Within rigid-ion Morse (force field), quartz-type GeO2 (pressure: 3 GPa) is found to have an average volume per atom of 14.3 A^3/atom. Experiment gives GeO2 (P3221) at ambient pressure a volume of 13.53 Å³/atom (diffraction). Y2Sc3N5 (C2/m) (+0.75% biaxial strain in the (001) plane) was studied in PET-MAD-S 1.6 (machine-learned potential), where its average volume per atom equals 12.8 A^3/atom. GeSiO4 (P63) (+3% uniaxial strain along [0001]) was studied in PBEsol, where its average volume per atom equals 16.7 A^3/atom. Fe2Ir2Li5O10 (C2, monoclinic) was studied in PBE+U, where its average volume per atom equals 10.0 A^3/atom. Within GFN1-xTB (tight binding), AlGa3In2P6 (P3m1, trigonal) is found to have an average volume per atom of 23.3 A^3/atom. Within PBE, ordered Hf0.5Ti0.5NbSi2 (Pmmm, orthorhombic) is found to have an average volume per atom of 16.1 A^3/atom. Within r²SCAN, LiO6TaTe (Imma, orthorhombic) is found to have an average volume per atom of 14.9 A^3/atom. Within PBEsol, CuTa (P-6m2, hexagonal) is found to have an average volume per atom of 15.1 A^3/atom. Zn2SeTe (P-4m2) (-1% uniaxial strain along [110]) was studied in PBE, where its average volume per atom equals 26.4 A^3/atom. ordered Zr0.5Ti0.5N (P-6m2, hexagonal) was studied in PET-OMAD-S (machine-learned potential), where its average volume per atom equals 10.5 A^3/atom. Within PBEsol, Hf2O6Ti (Immm, orthorhombic) is found to have an average volume per atom of 10.2 A^3/atom. Within LDA, S2Se2SnZr (Pm, monoclinic) is found to have an average volume per atom of 23.3 A^3/atom. Within WC, Cs2HgF4 (I4/mmm) (-3% biaxial strain in the (001) plane) is found to have an average volume per atom of 21.5 A^3/atom. ω-Zr (P6/mmm) was studied in r²SCAN, where its average volume per atom equals 23.1 A^3/atom. Experimentally, Zr (Im-3m) has a volume of 23.72 Å³/atom (diffraction). ordered Rb0.5K0.5FeF4 (Pmmn, orthorhombic) was studied in PBE+U, where its average volume per atom equals 15.6 A^3/atom. Within PBE, NbO7Y3 (Cmmm, orthorhombic) is found to have an average volume per atom of 13.7 A^3/atom. Within r²SCAN, Re3P (I-42m) is found to have an average volume per atom of 14.0 A^3/atom. hexagonal ReB2 (P63/mmc) (+1% uniaxial strain along [1-100]) was studied in PET-OMat-S (machine-learned potential), where its average volume per atom equals 9.2 A^3/atom. As measured, unstrained ReB2 (P63/mmc) has a volume of 9.08 Å³/atom (diffraction). HfPtSi (F-43m, cubic) (+1% uniaxial deformation along [001]) was studied in PBE, where its average volume per atom equals 19.0 A^3/atom. Experimentally, unstrained HfPtSi (Pnma) has a volume of 15.91 Å³/atom (diffraction). ordered In0.5Ga0.5As0.5Sb0.5 (Pmm2, orthorhombic) was studied in PBEsol+D3(BJ), where its average volume per atom equals 27.5 A^3/atom. Within PET-MAD-S 1.6 (machine-learned potential), ordered Ga0.2Al0.8Sb (Imm2, orthorhombic) (under biaxial strain of -0.75% in the (100) plane) is found to have an average volume per atom of 29.1 A^3/atom. C2TaW3 (P6_3/mmc, hexagonal) (pressure: 8 GPa) was studied in CHGNet 0.3.0 (machine-learned potential), where its average volume per atom equals 12.5 A^3/atom. Within MACE-MPA-0 (machine-learned potential), Al5Cu (P-3m1, trigonal) (-4.5% uniaxial deformation along [0001]) is found to have an average volume per atom of 15.3 A^3/atom. Within PET-OMAD-S (machine-learned potential), WS3 (P6/mmm) (at 8 GPa) is found to have an average volume per atom of 24.6 A^3/atom.